Computed values

Ca2VAsO7 (Cm) by r2SCAN+D3(BJ) => static dielectric constant 8.3
chalcopyrite copper gallium telluride (I-42d) by HSE12s => volume 27.8 Å³/atom
HfSnS2Te2 (P3m1) by HSE06+D3(BJ) => formation energy -0.84 eV/atom
AlVO4 (aluminum vanadate) (F-43m), +2% biaxial strain in the (001) plane by DFT-r2SCAN (remark: without LO-TO splitting) => highest zone-center phonon frequency 1040 cm-1
beta-bismuth tetratitanate, -1% biaxial strain in the (001) plane by DD-r2SCANH => theoretical band gap 3.89 eV; vs experimental value: unstrained Bi2Ti4O11 (monoclinic, C2/c): optical gap = 3.24 eV (powder, UV-Vis diffuse reflectance)
MgPbHg2S4 (magnesium lead mercury sulfide) (I-42m) by DFT-r2SCAN => lowest optical phonon at the zone centre (negative if imaginary) 14.80 cm⁻¹
Nb2VCN2 (Cm) by vdW-DF3-opt1 => density of states within about 0.2 eV of the Fermi level 0.507 states/eV per atom
Cd2Zn3S2Se3 (Imm2) by MACE-MPA-0 (machine-learned potential) => shear modulus (Hill average) 19.96 GPa, Young's modulus (Hill average) 53.18 GPa, Poisson's ratio (Hill average) 0.333, longitudinal speed of sound in a polycrystal 4.036 km/s, transverse speed of sound in a polycrystal 2.022 km/s, elastic Debye temperature 232.3 K
Li2CrOBr5 (Cm) by TM => net magnetic moment 0.11 μB/atom
NaAg5Po2F2 (I4/mmm) by DFT (LDA) => volume 19.0 Å³/atom
Hf-Pt-Cu-Zn compound HfPtCuZn (F-43m) by DFT-PBEsol => elastic Debye temperature 176.0 K
Y2C electride (R-3m) by r2SCAN+D3(BJ)-ATM => volume 22.9 Å³/atom; vs experimental value: volume = 22.71 Å³/atom (diffraction)
Ba2SrCaC4O12 (Pm) by DFT-PBEsol => volume 13.7 Å³/atom
Pd-Ni-Au-In compound PdNiAuIn (Pmmm) by DFT-PBEsol => elastic Debye temperature 299.2 K
CaSe (R3m), on the lattice of SrSe by DFT-HSE06 => theoretical smallest direct gap 3.091 eV; vs experimental value: unstrained CaSe (Fm-3m): smallest direct gap = 4.9 eV (at an unstated temperature)
MgLa2HfO6 (magnesium lanthanum hafnium oxide) (R-3), on the lattice of MgLa2GeO6 by DFT-HSE06 => theoretical smallest direct gap 6.407 eV